First-principles data

| Formula | Space group | System | expt. | Method | Remark | Result |
|---|---|---|---|---|---|---|
| tetragonal BiOI | P4/nmm, tetragonal | on the r2SCAN+rVV10 structure | smallest direct gap 1.94 eV (298 K, optical absorption) | CAM-B3LYP | - | calculated minimum direct band gap 5.19 eV |
| KSbSe₂ | P1̄, triclinic | - | - | r2SCAN+D3 | - | heat of formation -0.83 eV/atom |
| marcasite FeTe2 | Pnnm | - | volume 21.44 Å³/atom (diffraction) | r2SCAN+D4 | - | V/N 20.9 Å3/atom |
| antifluorite Na2Se | Fm-3m | - | formation enthalpy -343 kJ/mol (cubic, 298 K) | revPBE | - | heat of formation -1.05 eV/atom |
| GaMo4S8 | F-43m | - | volume 17.77 Å³/atom (diffraction) | r2SCAN0 | - | V/N 17.8 Å3/atom |
| Ru2VGe | Fm-3m | - | - | LDA | - | calculated band gap 0.00 eV |
| V₆O₁₃ | C2/m, monoclinic | - | a = 11.922, b = 3.68, c = 10.138 Å (on the paper's own axes) | RPBE | it relaxed far from the starting structure | length of lattice vector a 11.862 Å; lattice constant b 3.654 Å; length of lattice vector c 12.608 Å; angle β between lattice vectors a and c 99.21 ° |
| Th3P4-type La₃Te₄ | - | - | a = 9.628 Å (diffraction) | r2SCAN | - | length of lattice vector a 9.716 Å |
| MgCaSi | Pnma, orthorhombic | - | volume 22.93 Å³/atom (296 K, diffraction) | OFR2 | - | V/N 22.4 Å3/atom |
| Pb3(B3O7)(NO3) | Pnma | - | a = 10.348, b = 7.891, c = 11.212 Å (293 K, diffraction, on the paper's own axes) | HSE06 | - | length of lattice vector a 10.516 Å; lattice constant b 8.062 Å; length of lattice vector c 11.224 Å |
| AlSc₂ | P6₃/mmc, hexagonal | - | - | BLYP | - | heat of formation -0.38 eV/atom |
| Dy2S3 | Pnma | - | a = 10.624, b = 3.866, c = 10.444 Å (X-ray diffraction, on the paper's own axes) | r2SCAN | - | length of lattice vector a 7.303 Å; lattice constant b 3.876 Å; length of lattice vector c 15.158 Å |
| phenakite-type MoLi₂O₄ | - | - | formation enthalpy -1520 kJ/mol, or -2.251 eV/atom (298.15 K, National Bureau of Standards evaluation of thermochemical measurements) | rev-vdW-DF2 | - | heat of formation -2.29 eV/atom |
| lillianite Bi₂Pb₃S₆ | - | - | - | r2SCAN, corrected for spin-orbit coupling | - | heat of formation -0.42 eV/atom |
| CsCl-type NiTi | - | - | - | vdW-DF3-opt2 | - | total magnetic moment per atom 0.00 μB per atom |
| hcp Tc | - | - | longitudinal speed of sound 6220 m/s (hcp, polycrystal, 298 K), transverse speed of sound 3270 m/s (hcp, polycrystal, 298 K), Debye temperature 411 K (A3) | revTPSS | - | longitudinal sound velocity 6.75 km/s; transverse sound velocity 3.60 km/s; ΘD 495 K |
| chalcopyrite ZnSiAs2 | I-42d | - | - | HSE06 | - | static relative permittivity 11.9 |
| RbBa2P5O15 | Pc | on the r2SCAN structure | - | G0W0@PBE | - | calculated minimum direct band gap 8.53 eV |
| orthorhombic W₃Al₂O₁₂ | - | - | - | PBE+U | the highest polar mode's | ωTO(Γ) 1016 cm⁻¹ |
| In₂Li₂GeSe₆ | Cc, monoclinic | - | a = 12.723, b = 7.453, c = 12.67 Å (single crystal, 296 K, single-crystal diffraction, on the paper's own axes) | vdW-DF2 | - | length of lattice vector a 13.315 Å; lattice constant b 7.720 Å; length of lattice vector c 13.246 Å; angle β between lattice vectors a and c 110.26 ° |
| Ga₂EuSe₄ | Fddd, orthorhombic | on the r2SCAN+rVV10 structure | - | CAM-B3LYP | - | calculated band gap 5.02 eV |
| orthorhombic SiP | Cmc2₁, orthorhombic | - | volume 20.64 Å³/atom (293 K, diffraction) | AM05 | it relaxed far from the starting structure | V/N 34.1 Å3/atom |
| Cu₃Ba₂O₄Cl₂ | I4/mmm, tetragonal | - | volume 19.10 Å³/atom (diffraction) | optB86b-vdW | - | V/N 19.2 Å3/atom |
| rock-salt YS | - | - | a = 5.49 Å | MS2 | - | length of lattice vector a 5.512 Å |